Within r²SCAN, the V$_\text{Au}$ (q = 0) defect in SnAu$_{2}$Cs$_{2}$S$_{4}$ (space group No. 70) (supercell size: 36 atoms, reference: pure elements) is found to have an E$_{form}$ of 1.71 eV.
Within HSE06, the NbPbF$_{6}$ (110) surface (space group No. 225) (9.4-Å-thick slab) (remark: doubtful: a missing or small moment may come from starting with too little spin, or none) is found to have a DOS near E$_{F}$ (about ±0.2 eV) of 0.608 states/eV per atom.
The S$_\text{Cl}$ defect in Ba$_{4}$As$_{2}$ClI (space group No. 10) (on 1 of 4 sublattice sites) was studied in GAM, where its total spin moment m$_{s}$ of the cell equals 0.999 μB and its maximum site-projected spin moment equals 0.181 μB.
Within HISS, the Sn$_\text{Zr}$ defect in BaZrO$_{3}$ (BZO) (space group No. 140) (on 1 of 8 sublattice sites) (remark: doubtful) is found to have a theoretical widest DOS gap near the Fermi level E$_{F}$ of 5.716 eV and a theoretical energy separation between the highest filled and lowest empty states of 5.716 eV. In experiments on undoped BaZrO3 (Pm-3m), the band gap is 4.93 eV (powder, diffuse reflectance).
the In$_{2}$GeS (110) surface (space group No. 122) (8.5-Å-thick slab) was studied in sX-LDA, where its theoretical E$_{g}$ equals 1.05 eV.
Within N12-SX, the Se$_\text{S}$ (q = 0) defect (site 3 of 9) in a sheet of Sn$_{4}$HfS$_{9}$Se (30-atom supercell) is found to have an electron affinity (EA) of 5.26 eV.
As2OSeS (space group C2/m, No. 12) was studied in r²SCAN+D3(BJ), where its V/N equals 19.8 Å^3/atom.
Within r²SCAN, the InBa$_{4}$O (001) surface (space group No. 88) (13.5-Å-thick slab) is found to have a workfunction of 2.01 eV.
FeCo4Ni8 (space group C2/m) was studied in PBEsol, where its V/N equals 10.5 Å^3/atom.
The V$_\text{Al}$ (q = 0) defect (site 1 of 2) in ordered Ga$_{0.25}$Al$_{0.75}$Sb (space group No. 25) (32-atom supercell) was studied in TASK (remark: doubtful: the moment doesn't fit the electron count, so bands are partly filled on this k-mesh), where its total spin moment m$_{s}$ of the cell equals 1.889 μB and its maximum site-projected spin moment equals 0.203 μB.
Within PBEsol, YTiCu2Pd4 (space group Pmm2) is found to have a V/N of 15.2 Å^3/atom.
Pt$_{3}$RuY$_{4}$ (space group No. 123) was studied in PBEsol, where its V/N equals 20.1 Å^3/atom.
Within r²SCAN, Rh5PtAl6 (space group Cmmm) is found to have a DOS near E$_{F}$ (about ±0.4 eV) of 0.304 states/eV per atom.
Within PBEsol+D3(BJ), the Sb$_\text{As}$ defect in In$_{3}$AsSSe$_{2}$ (space group No. 31) (on 1 of 4 sublattice sites) (remark: doubtful: it includes the strain energy of another functional's geometry) is found to have a substitutional energy of 0.60 eV.
Within HSE06, a (101)-oriented surface of EuOBr (europium(III) oxybromide) (space group No. 129) (10.6-Å-thick slab) (remark: doubtful) is found to have a theoretical E$_{g}$ of 1.87 eV.
Within N12, the Pd$_\text{Sc}$ (q = 0) defect (next to 12 Cu and 4 Sc) in Cu$_{8}$PdSc$_{3}$ (space group No. 156) (36-atom supercell) is found to have a DOS near E$_{F}$ (about ±0.4 eV) of 0.602 states/eV per atom.
Within r²SCAN, the V$_\text{Ba}$ (q = 0) defect (11-fold site) in YBa$_{2}$B$_{2}$O$_{6}$Cl (space group No. 11) (48-atom supercell) is found to have a total spin moment m$_{s}$ of the cell of 2 μB and a maximum site-projected spin moment of 0.248 μB.
Within r²SCAN, the AuRbSe (100) surface (space group No. 63) (6.8-Å-thick slab) is found to have an electron affinity (EA) of 2.36 eV.
Ca$_{2}$Nb$_{2}$O$_{7}$ (calcium pyroniobate) (space group No. 12) was studied in r²SCAN, where its lattice parameter a equals 6.792 Å, its unit-cell edge length b equals 9.643 Å and its cell length c equals 5.472 Å.
Within r²SCAN, the Sc$_\text{Zn}$ defect in wurtzite zinc(II) selenide (space group No. 186) (on 1 of 24 sublattice sites) is found to have a lattice parameter a of 4.022 Å, a cell length c of 6.595 Å, an average distance from the dopant site to its 4 nearest neighbors of 2.613 Å and a relative variation of the volume per atom of 1.506 %.
Within r²SCAN, the Mn$_\text{Hf}$ (q = 0) defect in Ni$_{9}$MnHf$_{2}$ (space group No. 123) (48-atom supercell) is found to have a DOS near E$_{F}$ (about ±0.4 eV) of 0.540 states/eV per atom, a spin polarisation in the vicinity of the Fermi level of -28.99 %, a total spin moment m$_{s}$ of the cell of 28.23 μB and a maximum site-projected spin moment of 3.885 μB.
The V$_\text{Ca}$ (q = 0) defect (site 1 of 3) in ordered Sr$_{0.25}$Ca$_{0.75}$Au (space group No. 123) (supercell size: 32 atoms, reference: pure elements) was studied in PET-MAD-S 1.6 (machine-learned potential), where its E$_{form}$ equals 2.05 eV.
The (100) surface of Mn2ZrGe2 (space group I4/mmm) (3.8 Å film) was studied in r²SCAN, where its DOS near E$_{F}$ (about ±0.2 eV) equals 0.432 states/eV per atom, its spin polarisation in the vicinity of the Fermi level equals 21.73 % and its maximum site-projected spin moment equals 4.069 μB.
Within LDA, the Ni$_{2}$RhIr (100) surface (space group No. 119) (5.4-Å-thick slab) (remark: doubtful: it includes the strain energy of another functional's geometry) is found to have a surface formation energy of 3.34 J m-2.